Calculated properties

| crystal | symmetry | system | functional | remark | result | measured |
|---|---|---|---|---|---|---|
| Cu6Sn5 | C2/c, no. 15 | η′-phase structure, axes b < c < a, β = 98° | DFT (r2SCAN) | - | cell length a 11.000 Å; lattice parameter b 7.286 Å; unit-cell edge length c 9.801 Å; crystallographic angle β 98.49 degrees | a = 11.022, b = 7.282, c = 9.827 Å (on the paper's own axes) |
| ZB ZnS containing 4.17% calcium (cation basis) | - | stress-free, one quasi-random Zn46Ca2S48 cell | DFT (r2SCAN) | not checked against measurements | cell length a 5.426 Å | - |
| NaCl-type GaN with 4.17% Sr and 4.17% Ti substitution on the cation sublattice | - | stress-free, one quasi-random Ga44Sr2Ti2N48 cell | DFT (r2SCAN) | not checked against measurements | cell length a 4.277 Å | - |
| polar orthorhombic (Pca21) Hf0.5Zr0.5O2 with Zn on 3.12% of the cation sites and W on 3.12% of the cation sites | - | stress-free, one quasi-random Hf15Zr15ZnWO64 cell | DFT-LDA | not checked against measurements | cell length a 5.192 Å; lattice constant b 4.988 Å; unit-cell edge c 5.010 Å | - |
| strontium-doped Zn0.67Mg0.33O, rocksalt phase, doping level 16.7% of cation sites | - | stress-free, one quasi-random Zn24Mg16Sr8O48 cell | DFT-LDA | not checked against measurements | cell length a 4.394 Å | - |
| zinc blende GaN with Li on 16.7% of the cation sites and Ta on 16.7% of the cation sites | - | stress-free, one quasi-random Ga32Li8Ta8N48 cell | r²SCAN+rVV10 | not checked against measurements | cell length a 4.557 Å | - |
| cubic zinc blende Al0.67Sc0.33N with As replacing 2.08% of the anions | - | stress-free, one quasi-random Al32Sc16N47As cell | DFT (r2SCAN) | not checked against measurements | cell length a 4.562 Å | - |
| CoSi (cobalt monosilicide) | P213, no. 198 | B20 structure | DFT (PBEsol) | - | cell length a 4.388 Å | a = 4.444 Å (B20) |
| Ga-substituted perovskite BaTiO3 (1 Ga_Ti + 1 H_i per 8 f.u.) | - | lowest arrangement found, stress-free, space group P1, pseudocubic axes a ≤ b ≤ c | DFT (PBEsol) | not checked against measurements | a-axis length 3.953 Å; lattice parameter b 4.011 Å; cell parameter along the c axis 4.031 Å; V_cell/Z 63.92 Å^3; mean octahedron–anion–octahedron bond angle 173.5 degrees; largest deviation of α, β or γ from 90° 0.5 degrees | - |
| wurtzite GaN with As on 4.17% of the anion sites | - | stress-free, Ga48N46As2 cell | DFT-LDA | not checked against measurements | cell length a 3.185 Å; unit-cell edge c 5.191 Å | - |
| cadmium-doped ZnS, rocksalt phase, doping level 41.7% of cation sites | - | stress-free, one quasi-random Zn28Cd20S48 cell | DFT-LDA | not checked against measurements | cell length a 5.227 Å | - |
| wurtzite ZnO with Sc on 12.5% of the cation sites and compensating vacancies on 6.25% of the cation sites | - | stress-free, one quasi-random Zn39Sc6O48 cell | DFT-LDA | - | cell length a 3.236 Å; unit-cell edge c 5.058 Å | - |